Simulation summary

DFT-r2SCAN run on monoclinic Ti₃O₅ [C2/m], +0.5% equibiaxial strain in (100) finished: unit cell dimension a = 9.689 angstrom, b-axis length = 3.850 angstrom, c-axis length = 9.372 angstrom, crystal density = 4.250 g/cm³, mean nearest-neighbour (NN) spacing = 1.946 angstrom, shortest O–neighbor distance in the first coordination shell = 1.881 angstrom [experiment: Ti3O5 (beta, monoclinic, C2/m): a = 9.753, b = 3.8, c = 9.444 Å (X-ray powder diffraction, on the paper's own axes); unstrained Ti3O5 (C2/m): density = 4.21 g/cm³ (298 K)]
DFT-PBEsol run on periclase (MgO) finished: unit cell dimension a = 4.210 angstrom, crystal density = 3.588 g/cm³, mean nearest-neighbour (NN) spacing = 2.105 angstrom, shortest Mg–neighbor distance in the first coordination shell = 2.105 angstrom, largest Mg–ligand distance in the first coordination shell = 2.105 angstrom [experiment: a = 4.216 Å (rock salt, powder, 298 K, X-ray diffraction), density = 3.6 g/cm³ (periclase, cubic)]
DFT-r2SCAN run on hexagonal AlSc₂P₃ [P6̄m2], at 5 GPa finished: unit cell dimension a = 3.621 angstrom, c-axis length = 9.251 angstrom, crystal density = 3.316 g/cm³, mean nearest-neighbour (NN) spacing = 2.584 angstrom, shortest Al–neighbor distance in the first coordination shell = 2.546 angstrom, largest Al–ligand distance in the first coordination shell = 2.546 angstrom
DFT-r2SCAN run on Ti4NbN5 [C2/m], +2% biaxial strain in the (010) plane finished: unit cell dimension a = 10.24 angstrom, b-axis length = 2.978 angstrom, c-axis length = 7.570 angstrom, crystal density = 5.863 g/cm³, mean nearest-neighbour (NN) spacing = 2.131 angstrom, shortest Ti–neighbor distance in the first coordination shell = 2.105 angstrom
DFT-PBE run on orthorhombic In₃AuNi₂ [Cmmm], uniaxial strain ∥ [010]: +2% finished: unit cell dimension a = 5.590 angstrom, b-axis length = 9.357 angstrom, c-axis length = 4.484 angstrom, crystal density = 9.328 g/cm³, mean nearest-neighbour (NN) spacing = 2.705 angstrom, shortest Au–neighbor distance in the first coordination shell = 2.725 angstrom
DFT-PBE run on hexagonal Ti [P6/mmm], at 3 GPa finished: unit cell dimension a = 4.532 angstrom, c-axis length = 2.804 angstrom, crystal density = 4.780 g/cm³, mean nearest-neighbour (NN) spacing = 2.679 angstrom, shortest Ti–neighbor distance in the first coordination shell = 2.617 angstrom, largest Ti–ligand distance in the first coordination shell = 2.969 angstrom [experiment: Ti (P6/mmm) at ambient pressure: a = 4.627, c = 2.83 Å (polycrystal, X-ray diffraction); Ti (α, hexagonal, P63/mmc) at ambient pressure: density = 4.5 g/cm³]
DFT-PBE run on La2Ni2In [Pbam] finished: unit cell dimension a = 7.623 angstrom, b-axis length = 15.52 angstrom, c-axis length = 3.891 angstrom
DFT-PBEsol run on ZnO [P42/mnm] finished: unit cell dimension a = 5.528 angstrom, c-axis length = 3.249 angstrom, crystal density = 5.445 g/cm³, mean nearest-neighbour (NN) spacing = 1.942 angstrom, shortest Zn–neighbor distance in the first coordination shell = 1.942 angstrom, largest Zn–ligand distance in the first coordination shell = 2.012 angstrom [experiment: ZnO (P63mc): density = 5.606 g/cm³ (bulk)]